DFT results

| formula | symmetry | case | theory | remark | result | expt. |
|---|---|---|---|---|---|---|
| CGeSi4 | Imm2 | +1.5% uniaxial strain along [100] | SevenNet-l3i5 (machine-learned potential) | doubtful: it relaxed to a cell whose proportions differ from the given one's by over 8% | energy relative to the unstrained cell 1.376 meV/atom; uniaxial stress, positive in tension 1.717 GPa | - |
| cubic perovskite O<sub>3</sub>PbSn | - | - | MS2 | - | volume 13 Å³ per atom | O3PbSn (Fd-3m): volume = 15.39 Å³/atom (diffraction) |
| CuAu-ordered GaP<sub>0.5</sub>As<sub>0.5</sub> | - | -0.8% biaxial strain in the (001) plane | PBE+D3 | - | calculated band gap 0.9 eV | unstrained GaP0.5As0.5 (alloy, F-43m): band gap = 2.05 eV |
| cobalt lanthanum tantalum nitride Co<sub>2</sub>LaTaN<sub>4</sub> | I-4m2 | at 6 GPa | GGA-PBEsol | - | magnetic moment 0.5 μB per atom | - |